- Ti2ZrCN2 (P3m1), +1% uniaxial strain along [1-100]: r2SCAN meta-GGA cell volume per atom 10.7 A^3/atom
- rhombohedral ClCs₂F (#166): DFT (PBE) (remark: doubtful) harmonic average of the effective mass of holes over crystal directions 2.843 m₀
- hexagonal BN (#187): vdW-DF-C09 (remark: without LO-TO splitting) highest phonon wavenumber at q = 0 (without LO–TO splitting) 1400 cm^-1 [measured: BN (hexagonal, AA' stacking, P63/mmc): highest zone-centre phonon = 1367 cm⁻¹ (infrared spectroscopy)]
- orthorhombic Mo₂S₃Se (#31), -1.5% equibiaxial strain in (010): GFN1-xTB (tight binding) (remark: doubtful: it relaxed to a cell whose proportions differ from the given one's by over 8%) strain energy per atom 4.802 meV atom⁻¹, direction-averaged in-plane stress σip (positive for tension) -2.835 GPa
- W2Mo2S3Se5 (P3m1), +0.8% biaxial strain in the (0001) plane: PBE+D3(BJ) strain energy per atom 1.872 meV atom⁻¹, direction-averaged in-plane stress σip (positive for tension) 2.019 GPa
- Ta2O5 (Cmmm), -2% biaxial strain in the (100) plane: DFT (PBEsol) calculated band gap 2.07 eV [measured: unstrained Ta2O5 (phase not stated): band gap = 4.2 eV (300 K)]
- monoclinic Ga₅InS₂Se₄ (#8), +3.6% equibiaxial strain in (100): PBE+D3(BJ) harmonic average of the effective mass of holes over crystal directions 0.213 m₀, strain energy per atom 8.454 meV atom⁻¹, direction-averaged in-plane stress σip (positive for tension) 1.367 GPa
- tetragonal Hf₃NbO₈ (#121): DFT (PBE) cell volume per atom 11.2 A^3/atom
- cubic HfKLaO₆Zr (#216): DFT (PBEsol) cell volume per atom 13.8 A^3/atom
- monoclinic Ge₄PbSi₇ (#8): SevenNet-0 (machine-learned potential) ΔEf 0.12 eV atom⁻¹
- Ni4AgAuSn2 (P4/mmm), -1.5% biaxial strain in the (001) plane: MACE-MPA-0 (machine-learned potential) strain energy per atom 0.870 meV atom⁻¹, direction-averaged in-plane stress σip (positive for tension) -0.608 GPa
- hexagonal P₆Ta₅ (#193), +2.25% equibiaxial strain in (101̄0): MACE-MPA-0 (machine-learned potential) strain energy per atom 11.07 meV atom⁻¹, direction-averaged in-plane stress σip (positive for tension) 4.672 GPa
- Ni (Im-3m): DFT-LDA density of states within about 0.2 eV of the Fermi energy 1.665 states/eV per atom, average electron speed at the Fermi level 2.656 10⁵ m/s, spin polarization around the Fermi energy -63.51 %, maximum site-projected spin moment 0.534 μ_B [measured: Ni (fcc, Fm-3m): ordered moment = 0.6 μB (for Ni, 0 K, neutron diffraction)]
- rhombohedral Bi₂Pt₂SrZr (#160), +0.75% equibiaxial strain in (0001): PET-MAD-S 1.6 (machine-learned potential) cell volume per atom 26.3 A^3/atom
- tetragonal InP₂Ti (#123), using the ScInP₂ cell parameters: DFT-LDA magnetic moment per atom 0.00 μB/atom
- rhombohedral Cl₃Cs₂I₃Si (#160), using the Cs₂GeCl₃I₃ cell parameters: DFT (PBEsol) average nearest-neighbor distance 2.717 Å, avg. NN distance at the Si site (3 neighbors) 2.198 Å
- monoclinic Ba₂O₆RuTi (#12), using the Ba₂PbRuO₆ cell parameters: revTPSS magnetic moment per atom 0.20 μB/atom
- rhombohedral H₂NbO₆Ta (#148): r2SCAN meta-GGA cell volume per atom 8.9 A^3/atom
- cubic AgIn₂Ni (#216): DFT (PBEsol) (remark: doubtful: the cell is unstable against strain in DFT) C11 81.74 GPa, C12 115.1 GPa, C44 34.55 GPa
- monoclinic GeN₄SiZn₂ (#7), under biaxial strain of +3% in the (010) plane, other dimensions fixed: DFT (PBEsol) calculated lowest direct bandgap 2.237 eV
- La2Al3Pb (Pmm2): r2SCAN meta-GGA density of states within about 0.2 eV of the Fermi energy 0.385 states/eV per atom
- cubic CsSnBr3 (Pm-3m), +2% uniaxial strain along [110]: PET-OMat-S (machine-learned potential) strain energy per atom 0.828 meV atom⁻¹, axial stress under uniaxial loading (tensile positive) 0.327 GPa
- rhombohedral AgCrS₂ (#160), uniaxial strain ε = +1% along [0001]: PBE+U maximum site-projected spin moment 3.127 μ_B [measured: AgCrS2 (R3m): ordered moment = 2.66 μB (for Cr, at 1.5 K, by neutron diffraction, on a powder)]
- orthorhombic KLaO₆Sn₂ (#65), using the KLaTi₂O₆ cell parameters: DFT (PBEsol) average nearest-neighbor distance 2.090 Å, avg. NN distance at the Sn site (6 neighbors) 1.958 Å
- tetragonal BaO₆SrZr₂ (#123): DFT (PBEsol) me* 0.48 m₀
- cubic O₄SiSn (#216): revPBE lowest zone-center optical phonon frequency (negative if imaginary) -154.2 cm^-1
- GaB2N2P (P3m1): LAK (remark: doubtful: it includes the strain energy of another functional's geometry) ΔEf -0.34 eV atom⁻¹
- orthorhombic Al₄AsP₃ (#38): PET-OMat-S (machine-learned potential) (remark: without LO-TO splitting) highest phonon wavenumber at q = 0 (without LO–TO splitting) 418 cm^-1
- BiVO4 (P2/m): LAK (remark: doubtful: it includes the strain energy of another functional's geometry) ΔEf -1.85 eV atom⁻¹
- monoclinic Mo₃S₇TaTe (#8), -1% equibiaxial strain in (100): vdW-DF-cx strain energy per atom 2.880 meV atom⁻¹, direction-averaged in-plane stress σip (positive for tension) -2.421 GPa
- monoclinic GeO₂Zn (#11): rVV10 cell volume per atom 13.5 A^3/atom
- monoclinic O₂Si (#5): PET-OMAD-S (machine-learned potential) cell volume per atom 17.3 A^3/atom [measured: O2Si (P3221): volume = 12.55 Å³/atom (diffraction)]